Computed values

With DFT (PBEsol), we obtain for HgZn5S4Te2 (R3) a volume of 22.9 Å³ per atom.

Calculations on HfZrS3Se (Pm) with rVV10 yield a volume of 23.7 Å³ per atom.

Calculations on TaNi2Cu (I4/mmm) with MACE-MPA-0 (machine-learned potential) yield a volume of 12.8 Å³ per atom.

With PET-MAD-S 1.6 (machine-learned potential), we obtain for Hf3ZrC4 (P4/mmm) a volume of 12.7 Å³ per atom.

With SevenNet-l3i5 (machine-learned potential), we obtain for Cd2Sn2AsSb3 (C2) (+1.5% uniaxial strain along [100]) a volume of 34.7 Å³ per atom.

With EAM (force field), we obtain for D022 TaPd3 (I4/mmm) (+2.4% uniaxial strain along [100]) a volume of 15.7 Å³ per atom. Measurements on unstrained TaPd3 (I4/mmm) find a volume of 15.01 Å³/atom (diffraction).

With DFT (PBEsol), we obtain for Pt5Cu (Amm2) a volume of 14.6 Å³ per atom.

With PET-OMat-S+D3(BJ) (machine-learned potential), we obtain for Sb4O2S2TeSe (Cm) a volume of 22.9 Å³ per atom.

Calculations on InGaPSb (P3m1) with r2SCAN meta-GGA yield a volume of 27.4 Å³ per atom.

Calculations on NaLuAs2O6 (R3) with SevenNet-l3i5 (machine-learned potential) yield a volume of 13.8 Å³ per atom.

Calculations on Fe4Ir (I4/m) (under uniaxial strain of +1% in the [110] direction) with HSE06 hybrid DFT yield a volume of 13.0 Å³ per atom.

Calculations on Pb4MgSe2Te3 (R3m) with GFN1-xTB (tight binding) yield a volume of 27.0 Å³ per atom.

With MS-PBEl, we obtain for trimanganese silicide (Pm-3n) (remark: doubtful) a volume of 10.7 Å³ per atom. Measurements on Mn3Si (Fm-3m) find a volume of 11.71 Å³/atom (diffraction).

Calculations on Sc2CS (I-42d) with OFR2 yield a volume of 17.2 Å³ per atom.

Calculations on PdNiCuIn (P-1) with DFT (PBEsol) yield a volume of 13.9 Å³ per atom.

Calculations on ordered Hg0.5Zn0.5S (I-42d) with HSE06 hybrid DFT yield a volume of 22.7 Å³ per atom.

Calculations on ordered In0.5Al0.5Sb (P3m1) ((11-20)-plane biaxial strain: +1.5%) with DFT (PBEsol) yield a volume of 32.4 Å³ per atom.

Calculations on AlBN2 (R3m) with DFT (PBEsol) yield a volume of 8.2 Å³ per atom.

With DFT-LDA, we obtain for YHBrI (R3m) a volume of 22.6 Å³ per atom.

With r2SCAN+rVV10, we obtain for BaSiN2 (I-42d) a volume of 14.3 Å³ per atom. Experiment gives BaSiN2 (Cmce) a volume of 15.09 Å³/atom (150 K, diffraction).

With DFT (PBEsol), we obtain for strontium tungstate (R-3m) a volume of 12.0 Å³ per atom.

Calculations on Rh3ZnGa2 (P4/mmm) with DFT (PBEsol) yield a volume of 13.3 Å³ per atom.

With r2SCAN meta-GGA, we obtain for Au5Sn (R32) a volume of 18.4 Å³ per atom. When it is measured, the volume is 17.88 Å³/atom (diffraction).

Calculations on BaCu2Al (P63/mmc) with HSE06 hybrid DFT yield a volume of 23.6 Å³ per atom.